First-principles data

1. Rb2MnCl4 in I4/mmm: r²SCAN+rVV10 volume 28.5 Å³ per atom [experiment: volume 29.40 Å³/atom (diffraction)]
2. Fe4SiO5(PO4)F in I-4m2: a study of an altermagnet's splitting in HSE06 (with r²SCAN+U's k-mesh correction) (remark: from a coarse k-mesh) mean altermagnetic splitting in HSE06 0.214 eV
3. In2GdCa in P4/mmm, #123: r²SCAN net moment 0.00 μB per atom
4. FeS2O6F2 in C2: r²SCAN+U density 2.84 g/cm³, energy above competing phases 29 meV/atom